First-principles data

1. O4PtZn2 [Cm]: DFT (r2SCAN) average volume per atom 11.2 Å^3/atom
2. Ba2O7Ta2 [I4/mmm]: r2SCAN+rVV10 average volume per atom 15.4 Å^3/atom
3. La4Nd2O9 [C2/m]: DFT (r2SCAN) average volume per atom 16.1 Å^3/atom
4. Ba2C7O [C2/m]: DFT (r2SCAN) average volume per atom 16.0 Å^3/atom
5. Au4InPd5 [Cmmm]: DFT (r2SCAN) average volume per atom 16.4 Å^3/atom
6. Cu2In2NiPd3 [C2/m]: DFT (r2SCAN) average volume per atom 14.7 Å^3/atom
7. CuTi8Sn7F48 [P4/m]: DFT (r2SCAN) average volume per atom 17.7 Å^3/atom
8. GeNb2Se2Te2 [P2_1/c]: r2SCAN+rVV10 average volume per atom 25.2 Å^3/atom
9. Bi3ScO6 [R-3]: DFT (r2SCAN) average volume per atom 16.1 Å^3/atom
10. Al3CuTaW [P6_3mc]: DFT (r2SCAN) average volume per atom 14.3 Å^3/atom
11. B4N4O2Ti [P3]: DFT (r2SCAN) average volume per atom 10.1 Å^3/atom
12. HfRe2N6 [Pbcn]: r2SCAN+rVV10 average volume per atom 15.1 Å^3/atom
13. Cs2GaInSe4 [C2]: DFT (r2SCAN) average volume per atom 36.8 Å^3/atom
14. Cd(OH)Cl [P63mc]: HSE06+D3 average volume per atom 14.6 Å^3/atom [experimental value: volume = 14.87 Å³/atom (diffraction)]
15. Bi7Te9Y8 [P-4m2]: DFT (r2SCAN) average volume per atom 29.9 Å^3/atom
16. GaHg2Pt3 [P6/mmm]: DFT (r2SCAN) average volume per atom 19.6 Å^3/atom